DFT results

## Sn3Cd2S5 [R3m]
vdW-DF-C09 results
electron band mass: 0.26 m_0

## UGeO4 [I4_1/amd]
PBEsol+U results
cell volume per atom: 14 Å³/atom
observed: UGeO4 (I41/a): volume 12.09 Å³/atom (diffraction)

## hexagonal GST147 [P-3m1], +6.75% shear strain between [11-20] and [1-100]
r2SCAN-L results
remark: doubtful: the gap is so narrow that the bands may be crossed or inverted
calculated minimum direct band gap: 0.062 eV

## Mg4HfZrFe2Rh8 [I4/mmm]
r2SCAN results
remark: doubtful: it includes the strain energy of another functional's geometry
ΔHf: -0.7 eV atom⁻¹

## tungsten(V) oxytrichloride [C2/m]
r2SCAN+rVV10 results
cell volume per atom: 22 Å³/atom

## CuAuNiSn2 [P3m1]
HSE06 results
density of electronic states g(E) within roughly 0.2 eV on either side of the Fermi level: 0.237 states/eV per atom
Hill shear modulus: 39.86 GPa
polycrystalline Young's modulus (Hill): 106.6 GPa
c11: 159.9 GPa
c12: 91.11 GPa
c13: 68.72 GPa

## Ga2Al3AsSb4 [Cm], +1% uniaxial strain along [010]
sX-LDA results
calculated minimum direct band gap: 0.800 eV

## Ag3PSe4 [P-43m]
PBEsol results
ΔHf: 0.0 eV atom⁻¹

## MnGeSb2O8 [Cmmm]
PBEsol results
remark: not the ground state
vL (polycrystal): 6.871 km/s
transverse elastic wave velocity in the polycrystal: 3.545 km/s
Debye temperature from elastic constants: 529.2 K

## Cs2CrClBr5 [I4mm]
r2SCAN+SOC results
calculated electronic band gap: 0.0 eV

## CsIrF6 [R-3m], -0.75% uniaxial strain along [0001]
PBEsol results
remark: doubtful: the average over energy may be far from the value at the Fermi level itself, and can even change the other way
density of electronic states g(E) within roughly 0.2 eV on either side of the Fermi level: 0.968 states/eV per atom

## Pb3Ag2Zn2P4 [P-3m1], on the lattice of Ca3Ag2Zn2P4
r2SCAN results
average nearest-neighbor distance: 2.590 angstrom
average distance from the Pb site to its 12 nearest neighbors: 3.163 angstrom

## C5H8Se3 [C2/c]
HSE06+D3 results
calculated electronic band gap: 2.7 eV

## Magnéli phase V8O15
r2SCAN results
density of electronic states g(E) within roughly 0.4 eV on either side of the Fermi level: 0.401 states/eV per atom
spin polarisation in the vicinity of the Fermi level: 99.81 %
largest local magnetic moment (spin contribution): 1.202 Bohr magnetons

## Ti2RuNi2Si5 [I4mm], I4mm order with 56% unlike pairs
HSEsol results
remark: doubtful: it includes the strain energy of another functional's geometry
configurational energy (P4/mmm ordering taken as zero): 16.83 meV per atom

## Hf9Ta2NbO3 [P-3m1], -2.25% uniaxial strain along [0001], other dimensions held
PBEsol+DMFT results
largest screened d-shell local moment in the paramagnetic phase: 0.121 Bohr magnetons
maximum equal-time d-shell moment: 1.746 Bohr magnetons
quasiparticle mass renormalization: 1.017

## Ag5Si [Amm2]
PET-MAD-S 1.6 (machine-learned potential) results
cell volume per atom: 17 Å³/atom

## YVIr2Sb2 [Pmn2_1]
r2SCAN results
calculated minimum direct band gap: 0.886 eV

## carbon dioxide [R-3m]
LDA results
median optical transition energy: 9.148 eV

## WNi3 [P2_1/m]
vdW-DF results
calculated electronic band gap: 0.0 eV

## Ti2RuNiBi2 [I-42d], -0.8% biaxial strain in the (001) plane
PET-MAD-S 1.6 (machine-learned potential) results
cell volume per atom: 19 Å³/atom

## Sc2S3 [Fddd], +0.8% uniaxial strain along [001]
HSE06 results
longest center-to-vertex distance in the Sc coordination polyhedron: 2.622 angstrom
strain averaged over the two transverse directions: -0.182 %

## Sn3Si2GeN8 [Cm], at 5 GPa
PBEsol results
harmonic mean of the directional hole effective masses: 0.699 m_0

## In4Al3P6Sb [R3m]
vdW-DF2 results
remark: without LO-TO splitting
highest Γ-point phonon frequency: 410 cm^-1